Calculated properties

In the lab, KReO4 (I41/a) shows a density of 4.68 g/cm³ (tetragonal). Calculations on potassium perrhenate in I41/a, no. 88 with r2SCAN yield a ρ of 4.73 g/cm^3, an energy above the convex hull of competing phases of -211 meV per atom and an energy of cohesion of 5.35 eV atom⁻¹.
With r2SCAN, we obtain for K2Li2GeO4 in P-1, no. 2 a magnetic moment per atom of 0.0 μ_B/atom.
Calculations on the vanadium rhenium bromide V2ReBr8 in C2/m, no. 12 with r2SCAN+U yield an enthalpy of formation of -0.8 eV atom⁻¹.
With r2SCAN, we obtain for GdHf2O5F in Imm2 a ρ of 9.59 g/cm^3, an energy above the convex hull of competing phases of 107 meV per atom and an energy of cohesion of 7.33 eV atom⁻¹.
Experimentally, CaGaGe (P63/mmc) has a volume of 22.31 Å³/atom (diffraction). Calculations on the calcium gallium germanide CaGaGe in P63/mmc, no. 194 with PBEsol yield an atomic volume of 21 Å3/atom.
With r2SCAN, we obtain for the sodium manganese oxide NaMn2O3 in C2/m, no. 12 an enthalpy of formation of -2.0 eV atom⁻¹.
With r2SCAN, we obtain for La2MgTcO6 in P21/c a highest magnetic moment on any atom of 1.67 Bohr magnetons, a spontaneous magnetization of 0.00 T and a min(E_non-FM) − EFM of -11 meV per magnetic atom.
With HSE06, we obtain for the rubidium bismuth fluoride RbBi2F7 in C2, no. 5 a computed minimum vertical gap between the valence and conduction bands of 6.79 eV.